{"formula": "Ta4Co5Sb5", "sg": "I-4", "xc": "r²SCAN", "V/N [Å^3/atom]": 18}
{"formula": "RbAlO2", "sg": "Fd-3m", "xc": "r²SCAN", "V/N [Å^3/atom]": 16, "experiment": "volume = 15.47 Å³/atom (diffraction)"}
{"formula": "CaHfP2O8", "sg": "C2/m", "xc": "HSE06", "V/N [Å^3/atom]": 13}
{"formula": "Cu4LiSb", "sg": "F-43m", "xc": "GGA-PBEsol", "V/N [Å^3/atom]": 14}
{"formula": "Sr5O4Te", "sg": "I-4", "xc": "r²SCAN", "V/N [Å^3/atom]": 22}
{"formula": "Te", "sg": "Pnnm", "xc": "r2SCAN+rVV10", "V/N [Å^3/atom]": 37, "experiment": "Te (P3221): volume = 33.77 Å³/atom (diffraction)"}
{"formula": "La3AuO4", "sg": "P4/mmm", "xc": "r²SCAN", "V/N [Å^3/atom]": 20}
{"formula": "Re2NbTa4Se2", "sg": "I4/mmm", "xc": "rev-vdW-DF2", "V/N [Å^3/atom]": 18}
{"formula": "NiW4S8", "sg": "P-3m1", "xc": "r²SCAN", "V/N [Å^3/atom]": 18}
{"formula": "Mo2Mn3CoN6", "sg": "R3m", "xc": "r²SCAN", "V/N [Å^3/atom]": 10}
{"formula": "Mn3FeRh4PdHg3", "sg": "Pmm2", "xc": "r²SCAN", "V/N [Å^3/atom]": 16}
{"formula": "Hg2Ag2SiSe3S2", "sg": "C2", "xc": "r²SCAN", "V/N [Å^3/atom]": 25}
{"formula": "ZrTe2", "sg": "Fd-3m", "xc": "r2SCAN+D4", "V/N [Å^3/atom]": 32}
{"formula": "InPF6", "sg": "R-3", "xc": "r²SCAN", "V/N [Å^3/atom]": 14}
{"formula": "Ti5Si3Te", "sg": "C2/c", "xc": "r²SCAN", "V/N [Å^3/atom]": 16}
{"formula": "SiSe2", "sg": "I-42d", "xc": "r²SCAN", "V/N [Å^3/atom]": 53, "experiment": "SiSe2 (Ibam): volume = 28.28 Å³/atom (diffraction)"}